crystal  symmetry  case  method  remark  result  observed
ZnSnP2  P-4m2  -  DFT (PBEsol)  doubtful  average lattice thermal conductivity at room temperature 48.76 W/m·K; phonon thermal conductivity κph in the plane normal to c at room temperature 51.28 W/m·K; κph ∥ c at room temperature 43.72 W/m·K; isotropic average of the lattice thermal conductivity tensor at room temperature in the absence of isotopic disorder 58.14 W/m·K  ZnSnP2 (I-42d): thermal conductivity 4.2 W/(m K) (polycrystal, 300 K, flash thermal diffusivity)
AlB2N3  Cmc21, orthorhombic  at 8 GPa  PET-MAD-S 1.6 (machine-learned potential)  -  average lattice thermal conductivity at room temperature 126.3 W/m·K; isotropic average of the lattice thermal conductivity tensor at room temperature in the absence of isotopic disorder 131.4 W/m·K  -
GaAl3P2As2  Pmm2, orthorhombic  at 4.5 GPa  PET-MAD-S 1.6 (machine-learned potential)  -  average lattice thermal conductivity at room temperature 41.14 W/m·K; isotropic average of the lattice thermal conductivity tensor at room temperature in the absence of isotopic disorder 41.62 W/m·K  -
HfSnO4  Cmmm  1 + 1 superlattice  PET-OMat-S (machine-learned potential)  -  average lattice thermal conductivity at room temperature 26.03 W/m·K; isotropic average of the lattice thermal conductivity tensor at room temperature in the absence of isotopic disorder 26.47 W/m·K  -
GaAl2N3 (gallium aluminum nitride)  Immm, orthorhombic  at 6 GPa  DFT (PBEsol)  doubtful: two programs disagree under PBEsol  average lattice thermal conductivity at room temperature 31.69 W/m·K; isotropic average of the lattice thermal conductivity tensor at room temperature in the absence of isotopic disorder 31.95 W/m·K  -
B8 BaO  -  started as P63/mmc  PET-MAD-S 1.6 (machine-learned potential)  -  average lattice thermal conductivity at room temperature 3.666 W/m·K; phonon thermal conductivity κph in the plane normal to c at room temperature 3.449 W/m·K; κph ∥ c at room temperature 4.100 W/m·K; isotropic average of the lattice thermal conductivity tensor at room temperature in the absence of isotopic disorder 3.671 W/m·K  BaO (Fm-3m): thermal conductivity 2.3 W/(m K) (300 K), thermal conductivity 3 W/(m K) (ceramic, 298 K)
AgGaSe2 (silver gallium selenide)  P-4m2, tetragonal  -  PET-OMAD-S (machine-learned potential)  -  average lattice thermal conductivity at room temperature 1.867 W/m·K; phonon thermal conductivity κph in the plane normal to c at room temperature 2.022 W/m·K; κph ∥ c at room temperature 1.557 W/m·K; isotropic average of the lattice thermal conductivity tensor at room temperature in the absence of isotopic disorder 1.876 W/m·K  AgGaSe2 (I-42d): thermal conductivity 1.1 W/(m K) (single crystal, in the basal plane), thermal conductivity 1 W/(m K) (single crystal, along c); AgGaSe2 (chalcopyrite, I-42d): thermal conductivity 1 W/(m K)
Sn3P4 (tin phosphide)  P-43m, cubic  -  DFT (r2SCAN)  doubtful  average lattice thermal conductivity at room temperature 17.27 W/m·K; isotropic average of the lattice thermal conductivity tensor at room temperature in the absence of isotopic disorder 19.66 W/m·K  -